First-principles data

When HfMnAu4 in P4/mmm (at 4 GPa) is calculated with vdW-DF, the net magnetization is 0.67 μB per atom.
When TiAg3 in P63/mmc, no. 194 (+2% biaxial strain in the (0001) plane) is calculated with r2SCAN meta-GGA, the net magnetization is 0.42 μB per atom.
When FeCo2AlC in P4/mmm, no. 123 (+2% biaxial strain in the (100) plane, other dimensions held) is calculated with DFT-LDA, the net magnetization is 0.16 μB per atom.
When TiSTe in P-6m2, no. 187 is calculated with HSE06+D3(BJ), the net magnetization is 0.02 μB per atom.
When Nb3CrC4 in Pm-3m, no. 221 is calculated with AM05, the net magnetization is 0.26 μB per atom.
When Co2NiAl in P4/mmm (-3% uniaxial strain along [110], other dimensions held) is calculated with HSE03, the net magnetization is 0.86 μB per atom.
When CrCu4In in F-43m, no. 216 is calculated with DFT-LDA, the net magnetization is 0.56 μB per atom.
We ran DFT-LDA on YCo2Ag in P4/mmm and found that its net magnetization is 0.39 μB per atom.
When cobalt disulfide (CoS2) in Pnnm, no. 58 is calculated with DFT-LDA, the net magnetization is 0.00 μB per atom. In experiments on CoS2 (Pa-3), the saturation moment per atom is 0.31 μB.
When chromium disulfide (CrS2) in Pa-3, no. 205 is calculated with TM, the net magnetization is 0.69 μB per atom.
When CaCrMnP2 in I-4m2, no. 119 (+1.5% biaxial strain in the (100) plane) is calculated with r2SCAN meta-GGA, the net magnetization is 0.89 μB per atom.
We ran DFT (PBEsol) on ZnSm2Y in P4mm, no. 99 and found that its net magnetization is 3.34 μB per atom.
When Ti3Cu in Fm-3m, no. 225 is calculated with r2SCAN meta-GGA (remark: doubtful: the cells may be in different spin or electronic states, so their differences needn't come from the stated change), the net magnetization is 1.17 μB per atom.
We ran r2SCAN meta-GGA on TiCo2In in Fm-3m, no. 225 (remark: doubtful) and found that its net magnetization is 0.29 μB per atom.
We ran PBEsol+U+SOC on PbRe2O6 in P-31m and found that its net magnetization is 0.20 μB per atom.
We ran SCAN+rVV10 on FeRhCoSi in F-43m, no. 216 and found that its net magnetization is 1.38 μB per atom.
When Mn2FeZn in P4/mmm, no. 123 is calculated with DFT (PBEsol), the net magnetization is 1.52 μB per atom.
We ran HISS on DyFe2O6 in P-31m, no. 162 and found that its net magnetization is 0.00 μB per atom.
We ran DFT (PBEsol) on Hf3VP4 in P3m1, no. 156 (on the lattice of Hf3TiP4) and found that its net magnetization is 0.03 μB per atom.
When NbCo5 in F-43m, no. 216 (at 6 GPa) is calculated with HSE06 hybrid DFT, the net magnetization is 1.38 μB per atom.
We ran vdW-DF-C09 on MnAu5 in Cmmm, no. 65 (on the lattice of MnPd5) and found that its net magnetization is 0.69 μB per atom.
We ran rev-vdW-DF2 on Sr2FeAuO6 in R-3 (remark: not the ground state) and found that its net magnetization is 0.36 μB per atom.
We ran vdW-DF-cx on CaAuMnSi2 in I-4m2, no. 119 and found that its net magnetization is 0.65 μB per atom.
When La2FeZnO6 in R-3, no. 148 (at 10 GPa) is calculated with r²SCAN-L, the net magnetization is 0.20 μB per atom.
When Mg2Ti3Ag in P4/mmm, no. 123 is calculated with PBEsol+SOC, the net magnetization is 0.23 μB per atom.
We ran rVV10+U on LiFeF6 in R-3 and found that its net magnetization is 0.38 μB per atom.
We ran r²SCAN+rVV10 on Hf2VSe4Te2 in P3m1, no. 156 (on the lattice of Hf2SnSe4Te2) and found that its net magnetization is 0.14 μB per atom.
We ran DFT (PBEsol) on VCo2 in Immm, no. 71 and found that its net magnetization is 0.43 μB per atom.
When NiPt in C2/m, no. 12 is calculated with HSE06 hybrid DFT, the net magnetization is 0.58 μB per atom. In the lab, Ni0.5Pt0.5 (alloy, Fm-3m) shows a saturation moment per atom of 0.22 μB (average moment per atom).
We ran r²SCAN+D3(BJ)+SOC on HfVSe2Te2 in P-3m1, no. 164 and found that its net magnetization is 0.21 μB per atom.
When NaOsF6 in R-3, no. 148 is calculated with DFT (PBEsol), the net magnetization is 0.38 μB per atom.
When NbTiMn4 in F-43m, no. 216 is calculated with DFT (PBEsol), the net magnetization is 0.33 μB per atom.